DFT results

Compound	Space group	System	Method	Remark	Result	observed
MnFe2Pb3	Cmmm	-	TM	-	DOS near EF (about ±0.2 eV) 0.814 states/eV per atom; spin polarization P close to the Fermi level -47.78 %; largest atomic spin magnetic moment 3.515 Bohr magnetons	-
inverse perovskite La3InO	-	-	HSE06	-	calculated band-gap energy 0.00 eV	band gap = 0 eV (perovskite, a metal, no gap)
C3I3Sb3	R-3c, #167	under 3 GPa	r2SCAN+D3(BJ)	-	calculated band-gap energy 0.96 eV	-
Li2CdIn	Fm-3m, #225	-	LDA	-	c44 53.22 GPa; Poisson's ratio νH in the Hill approximation 0.239	-
UAuGa	P63/mmc	-	PBEsol	-	lowest zone-centre optic mode frequency (negative when imaginary) 76.12 1/cm	-
Au2CuIn	Fm-3m	-	PBEsol+D3	-	DOS near EF (about ±0.2 eV) 0.267 states/eV per atom; Fermi velocity averaged over the Fermi surface 13.18 10⁵ m/s	-
ZnMn2CrO6	R3, #146	ε_biax = +1.5% in the (0001) plane	r2SCAN	doubtful: the cell's symmetry or starting geometry may have kept it from a lower structure	DOS near EF (about ±0.2 eV) 0.207 states/eV per atom; spin polarization P close to the Fermi level 100 %	-
BaTi2O5	C2/m, #12	-	r2SCANh	doubtful: the cells may differ in a second way, such as a distortion that only some of them made, so their differences needn't come from the stated change	calculated band-gap energy 3.09 eV	BaTi2O5 (C2): band gap = 3.4 eV (single crystal, optical absorption edge)
CrMoN2	P4/mmm	at 6 GPa	PBEsol+DMFT	-	max. long-lived d moment (PM state) 2.157 Bohr magnetons; max. instantaneous d moment 2.671 Bohr magnetons	-
ZrPt5Co2	I4/mmm	no spin	OFR2	-	DOS near EF (about ±0.4 eV) 1.435 states/eV per atom	-
RbLiSiF6	P312, #149	-	r2SCAN	-	mean atomic volume 14.5 Å³ per atom	-
KRbNaHoF6	P42/mmc	-	SevenNet-l3i5 (machine-learned potential)	-	modulus of rigidity (Hill average) 20.04 GPa; modulus of elasticity (Hill average) 50.04 GPa; highest zone-center phonon frequency of the computed cell 514.0 1/cm; ΔE relative to the F-43m configuration 53.93 meV/atom; Poisson's ratio νH in the Hill approximation 0.248; vL (polycrystal) 3.904 km/s	-
Ga3Al2P4Bi	R3m, #160	-	GFN1-xTB (tight binding)	-	mean atomic volume 24.5 Å³ per atom	-
VMoO5	P4/n, #85	-	r2SCAN	-	mean atomic volume 13.2 Å³ per atom	volume = 13.30 Å³/atom (diffraction)
SrIr2B2	Fddd, #70	ε_biax = +3% in the (001) plane	r2SCAN	-	DOS near EF (about ±0.2 eV) 0.193 states/eV per atom; energy relative to the unstrained structure 21.15 meV/atom; half-trace of the in-plane stress tensor (compression negative) 7.126 GPa	-
In4N2AsSb	P3m1	-	MACE-MPA-0 (machine-learned potential)	-	c44 9.54 GPa; Poisson's ratio νH in the Hill approximation 0.398; vL (polycrystal) 3.513 km/s; transverse elastic wave velocity in the polycrystal 1.445 km/s; Debye temperature derived from elastic moduli 170.1 K	-